Simulation summary

GGA-PBEsol predicts that KRb₃Ag₄Se₄ (space group No. 107) (remark: without LO-TO splitting) has a highest Γ-point phonon frequency of 145 cm^-1. r2SCAN+D3(BJ) gives In₂SeS (space group No. 8) (+2% uniaxial strain along [010], other dimensions held) a mean nearest-neighbor separation of 2.593 Å, a shortest center-to-vertex distance in the Se coordination polyhedron of 2.664 Å and a longest Se–neighbour distance in the first coordination sphere of 2.690 Å. GGA-PBEsol predicts that SiGeO₄ (space group No. 30) has an ε(0) of 13. BLYP predicts that AgInTe2O8 (space group C2/m) (+3% biaxial strain in the (001) plane) has a calculated direct gap Eg,dir of 0.605 eV. optB88-vdW gives LaWN₃ (space group No. 63) a V/N of 15 Å³/atom. GGA-PBEsol gives epsilon-Fe (-0.75% biaxial strain in the (11-20) plane) (remark: without LO-TO splitting) a highest Γ-point phonon frequency of 355 cm^-1. GGA-PBEsol predicts that D019 WCo₃ (+3% biaxial strain in the (10-10) plane) (remark: without LO-TO splitting) has a highest Γ-point phonon frequency of 298 cm^-1. DFT-LDA gives GeSiCSn (space group No. 9) (at 10 GPa) (remark: without LO-TO splitting) a highest Γ-point phonon frequency of 833 cm^-1. GGA-PBEsol predicts that GaAl₂N₃ (space group No. 44) has a minimum optical phonon frequency ω_min at the Γ point (imaginary modes negative) of 211.1 cm^-1, a one-third of the trace of the high-frequency dielectric tensor of 4.986 and a long-wavelength refractive index n∞ averaged over polarisation directions of 2.233. In the lab, GaAl2N3 (alloy, P63mc) shows a refractive index of 2.176 (film, in the basal plane, prism coupling at 632.8 nm). HSE06 hybrid DFT predicts that LuSc₃S₄F₄ (space group No. 107) (+2.25% biaxial strain in the (110) plane, other dimensions held) has a calculated direct gap Eg,dir of 1.748 eV, a strain energy Es of 11.23 meV/atom and a mean in-plane stress σ∥ (positive = tensile) of 5.207 GPa. HISS+SOC gives K₂ZnPbO₄ (space group No. 10) (on the lattice of K2CdPbO4) (remark: without LO-TO splitting) a highest Γ-point phonon frequency of 523 cm^-1. GGA-PBEsol predicts that FeCo₄Mn (space group No. 191) (-2.4% uniaxial strain along [0001]) (remark: doubtful; without LO-TO splitting) has a highest Γ-point phonon frequency of 323 cm^-1. SOGGA predicts that LiSrAs (space group P4/nmm) (remark: doubtful) has a harmonic average of the effective mass of holes over crystal directions of 0.236 m_0. PET-OMAD-S (machine-learned potential) gives chalcopyrite CuTlSe₂ a Voigt–Reuss–Hill shear modulus of 18.05 GPa, a Hill-averaged Young's modulus of 48.81 GPa, an elastic stiffness constant C11 of 67.55 GPa, an elastic stiffness constant C12 of 47.98 GPa, an elastic stiffness constant C13 of 48.95 GPa and an elastic stiffness constant C33 of 69.38 GPa. r2SCAN meta-GGA predicts that Na₂BeGeSeS₃ (space group No. 1) has a ρ of 2.918 g/cm3, a mean nearest-neighbor separation of 2.307 Å, a cell length b of 6.147 Å, a cell parameter along the c axis of 6.278 Å, a mean bond length at the Se site for 2-fold coordination of 2.313 Å and a mean bond length at the S site for 2-fold coordination of 2.168 Å. r2SCAN+SOC gives BaRh2Zn3 (space group P6/mmm) a formation energy per atom of -0.4 eV per atom. r2SCAN meta-GGA gives BaCaZn (space group No. 123) a V/N of 37 Å³/atom. GGA-PBEsol predicts that rock-salt NaCl (space group No. 225) (remark: without LO-TO splitting) has a highest Γ-point phonon frequency of 167 cm^-1. Experiment gives NaCl (Fm-3m) a highest zone-centre phonon of 164 cm⁻¹ (film, far-infrared transmission). rev-vdW-DF2 gives TiSiC₂ (space group No. 160) (+1% biaxial strain in the (0001) plane) a strain energy Es of 2.777 meV/atom and a mean in-plane stress σ∥ (positive = tensile) of 3.815 GPa. r2SCAN meta-GGA predicts that MgZn₂S₃ (space group No. 36) has a minimum optical phonon frequency ω_min at the Γ point (imaginary modes negative) of 64.96 cm^-1, an isotropic average of the lattice thermal conductivity tensor at 300 K of 15.08 W/(m K) and a Tr(κL)/3 at 300 K with zero isotopic mass variance of 15.64 W/(m K). HSE06 hybrid DFT gives Cs₂SnCd₂Te₄ (space group No. 12) a minimum optical phonon frequency ω_min at the Γ point (imaginary modes negative) of 14.51 cm^-1. HSE06 hybrid DFT predicts that Ag₄CaAs₂ (space group No. 166) has a calculated VBM–CBM gap of 0.0 eV. r2SCAN meta-GGA gives Nb3VC2Si2 (space group Pm) a ρ of 6.362 g/cm3, a mean nearest-neighbor separation of 2.210 Å, an a of 5.398 Å, a cell length b of 3.162 Å, a cell parameter along the c axis of 6.476 Å and a β (conventional cell) of 104.5 degrees. HISS predicts that Li4SnSiS6 (space group Cm) (remark: doubtful) has a harmonic average of the effective mass of holes over crystal directions of 0.804 m_0. HSE06 hybrid DFT gives Pb₄STe₃ (space group No. 12) a calculated VBM–CBM gap of 1.1 eV. PET-OMat-S (machine-learned potential) gives MgZn₃Si₄As₈ (space group No. 1) a V/N of 23 Å³/atom. r2SCAN meta-GGA predicts that Mg₅Se₂Te₃ (space group No. 119) has an ε(0) of 7. r2SCAN+rVV10 predicts that BaAuGa₃ (space group No. 107) has a formation energy per atom of -0.6 eV per atom. r2SCAN meta-GGA predicts that delafossite CuAlO2 (space group R-3m) (-3% biaxial strain in the (11-20) plane) has a calculated direct gap Eg,dir of 2.818 eV. GGA-PBEsol predicts that tetragonal BaPbO₃ (space group No. 140) (-2% biaxial strain in the (100) plane) (remark: without LO-TO splitting) has a highest Γ-point phonon frequency of 634 cm^-1. GGA-PBEsol predicts that MnPtBr6 (space group R-3) has a V/N of 25 Å³/atom. r2SCAN+rVV10 gives Pb₃SnS₄ (space group No. 38) (+0.8% biaxial strain in the (001) plane) a minimum optical phonon frequency ω_min at the Γ point (imaginary modes negative) of -63.77 cm^-1.